First-principles data

PBEsol run on Pt₄Co (I4/mmm), antiferromagnetic order between adjacent (110) planes finished: net spin moment = 0.0 μB per atom
r2SCAN run on PtUGe (P6̄2m) finished: net spin moment = 1.0 μB per atom
BEEF-vdW run on CrTa₂HfC₃ (R3m), with the lattice vectors of HfTa₂NbC₃ finished: net spin moment = 0.3 μB per atom
HSE06 run on BiCrF6 (R-3) finished: net spin moment = 0.4 μB per atom
r2SCAN run on CoRu₃NbTi₃ (P4mm) finished: net spin moment = 0.2 μB per atom
PBEsol run on RhSrF₆ (R3̄m) finished: net spin moment = 0.1 μB per atom
r2SCAN run on Pd₂Ag₆Ru (Immm) (remark: doubtful) finished: net spin moment = 0.3 μB per atom
PBEsol run on ZnOsMnMo (F4̄3m) finished: net spin moment = 0.2 μB per atom
r2SCAN+rVV10 run on Nb₂FeSr₃O₉ (P3̄m1) finished: net spin moment = 0.3 μB per atom
r2SCAN+rVV10 run on PtCoMnMg (P4̄2m) finished: net spin moment = 1.3 μB per atom
PBEsol run on ZnFe₄Ti (F4̄3m), (110) in-plane biaxial strain of +0.8% (remark: doubtful) finished: net spin moment = 0.9 μB per atom
PBEsol run on Al₅Co₄Mn (P4/mmm) finished: net spin moment = 0.2 μB per atom
r2SCAN run on FeTl₂BiO₆ (R3) (remark: not the ground state) finished: net spin moment = 0.5 μB per atom
r2SCAN run on InRh₂Pu₂ (P4/mbm), +2.4% axial strain along [100] at fixed cross-section finished: net spin moment = 2.0 μB per atom
rev-vdW-DF2+SOC run on MnNi5Fe2 (I4/mmm) finished: net spin moment = 1.4 μB per atom
PBEsol+SOC run on Fe₂YSrO₅ (P4/mmm) finished: net spin moment = 0.8 μB per atom
PBEsol+SOC run on TiTa₂HfO₈ (P2/m) finished: net spin moment = 0.1 μB per atom
optPBE-vdW run on Ni₉Fe₂As (P4/mmm), at 2.5 gigapascals finished: net spin moment = 0.9 μB per atom
r2SCAN run on MoNiO₄ (Cmcm), +−+− spin arrangement finished: net spin moment = 0.0 μB per atom
TPSSh run on ScGdO₃ (P6₃/mmc) finished: net spin moment = 1.4 μB per atom
HSE06 run on GaVAg₂O₄ (C2/m) finished: net spin moment = 0.0 μB per atom
optB86b-vdW run on Ga₂CrTi₂ (P4/mbm) finished: net spin moment = 0.3 μB per atom
r2SCAN run on FeMnNbSc (P4₂/mmc), (001) biaxial strain, ε_∥ = +4.5%, ε_⊥ = 0 finished: net spin moment = 0.9 μB per atom
HSE06 run on FeCoRuGe (P3m1), P3m1 order with 33% unlike pairs finished: net spin moment = 1.3 μB per atom; vs measured: FeCoRuGe (F-43m): saturation moment per atom 1.25 μB (5 K, isothermal magnetisation)